Computed values

crystal & space group & system & expt. & method & remark & result \\
\hline
monoclinic Sc2HfAu3 & P21/m & spin polarization neglected & - & r²SCAN & - & calculated density 11.99 g/cc; cohesive energy of the solid 4.87 eV per atom; D(EF) 0.457 per eV per atom \\
NaCaNb2O6 & Pmn21 & - & - & r²SCAN & - & width of the transparency window above the lowest plasmon 2.53 eV; width of the energy window where the principal components of Re ε differ in sign 0.00 eV; C* (CIE L*C*h) 20; CIELAB L* 23; a* (redness/greenness) -3; CIELAB yellow-blue coordinate b* -20 \\
trigonal Y2NBr2 & P-3m1 & - & - & r²SCAN, from the optical spectrum & - & plasma frequency of the conduction electrons 3.10 eV \\
hexagonal Hf2TiSnC2 & P63/mmc & - & - & r²SCAN & - & volume 14.9 A^3/atom \\
orthorhombic Ba2InO & Cmcm & - & - & r²SCAN+rVV10 & - & volume 28.7 A^3/atom \\
trigonal InGeP & P3m1 & temperature: 300 & - & Boltzmann equation in PET-MAD, on a structure that the potential relaxed and DFT didn't & - & average κL at room temperature (MLIP, BTE) 30.71 W/m-K; phonon thermal conductivity in the direction of highest conductivity at room temperature from Boltzmann transport calculations with an ML potential 31.37 W/m-K; lattice thermal conductivity along the least conductive direction at room temperature (BTE, machine-learned potential) 29.37 W/m-K; κph anisotropy ratio (max/min, 300 K, MLFF + BTE) 1.07; mean phonon thermal conductivity κph at room temperature for isotopically pure material (Boltzmann transport, machine-learned force field) 31.83 W/m-K; mean frequency-normalised phonon linewidth at room temperature from MLIP-based Boltzmann transport 0.40 % \\
monoclinic Pt3AlO6 & P21/m & - & - & r²SCAN & - & net magnetization 0.00 Bohr magnetons per atom \\
hexagonal La2NdTe3 & P-62m & - & - & r²SCAN & 4f moments left out & site magnetic moment (max.) 0.33 μ_B; Js 0.15 T; abs(P(EF)) 11 %; energy advantage of parallel spin alignment over the best alternative arrangement 7 meV per magnetic atom \\
monoclinic Te5S & C2 & temperature: 300 & - & derived from AMSET without the carriers' screening of phonons (r²SCAN's bands fitted to HSE06's, with spin-orbit coupling), and from the phonons' Boltzmann equation (r²SCAN+rVV10) & - & dimensionless figure of merit at 900 K, optimised over electron concentration, with the phonon thermal conductivity scaled from 300 K 1.70 \\
B2 TiRu & Pm-3m & - & volume 14.42 Å³/atom (diffraction) & r²SCAN & - & volume 14.4 A^3/atom \\
monoclinic PbBiHfO4Cl & P21/c & - & - & r²SCAN+rVV10, averaged at 300 K & - & average effective mass of holes 5.34 m_0 \\
rhombohedral PtAuTe2 & R3m & - & - & r²SCAN+D4 & - & modulus of rigidity 26 GPa; elastic modulus 67 GPa \\
Na2Li2Ca8BiSb3O4 & Pmmm & (102) surface & - & r²SCAN+rVV10 & - & surface formation energy 1.00 J m-2 \\
orthorhombic SnGeSi2(101) & Pna21 & - & - & r²SCAN & - & surface formation energy 1.14 J m-2 \\
monoclinic MgTeBr & P2/m & - & - & HSE06 & - & theoretical band gap 1.05 eV \\
orthorhombic InAl3O6(120) & Pna21 & - & - & r²SCAN & - & surface formation energy 1.69 J m-2 \\